Computed values

Crystal & Space group & System & Theory & Result & experimental value \\
\hline
KRbS5 & Cm & - & HSE06 & calculated smallest direct gap 2.600 eV & - \\
Mg2SiO4 & Cmc21 & +2.4% biaxial strain in the (001) plane & HSE06 & calculated smallest direct gap 6.303 eV & unstrained Mg2SiO4 (forsterite, Pnma): band gap = 8.8 eV (298 K, approximate value) \\
B3PAsSb & P3m1 & uniaxial [0001] strain of +1.6%, laterally clamped & sX-LDA & calculated smallest direct gap 1.900 eV & - \\
In3Sc5N8 & Pmmm & - & HSE06 & calculated smallest direct gap 1.856 eV & - \\
PdYAs & F-43m & - & HSE06 & calculated smallest direct gap 0.877 eV; hole mass (harmonic mean over directions) 0.129 m_e & - \\
Ca2BaO3 & Immm & - & HSE06 & calculated smallest direct gap 4.225 eV & - \\
RbClF2 & R-3m & keeping the KClF2 lattice & rSCAN & calculated smallest direct gap 4.045 eV & - \\
InAsS3Se & P1 & - & HSE06 & calculated smallest direct gap 3.018 eV & - \\
TiLa2CaO6 & C2/m & - & B3PW91 & calculated smallest direct gap 5.223 eV & - \\
CaNaAs & F-43m & - & HSE06 & calculated smallest direct gap 2.393 eV & - \\
BaTe & Pm-3m & at 6 GPa & PBEsol+D3(BJ) & calculated smallest direct gap 0.530 eV & - \\
Al2AsSb & Pmm2 & - & r²SCAN & calculated smallest direct gap 0.929 eV & - \\
PtTiSi & F-43m & +2% equibiaxial strain in (110) & HSE06 & calculated smallest direct gap 2.355 eV & - \\
Zn3Hg2S2Te3 & Imm2 & uniaxial [100] strain of -2% & HSE12+SOC & calculated smallest direct gap 0.730 eV; energy relative to the unstrained cell 2.192 meV/atom; uniaxial stress, positive in tension -1.296 GPa & - \\
ZrHfS2Te2 & Cm & +2% equibiaxial strain in (100) & v2-sregTM & calculated smallest direct gap 0.543 eV & - \\
HfSrO3 & Cmcm & -1.5% equibiaxial strain in (010) & DD-r2SCANH & calculated smallest direct gap 6.846 eV & HfSrO3 (Pnma): band gap = 6.1 eV (film, spectroscopic ellipsometry) \\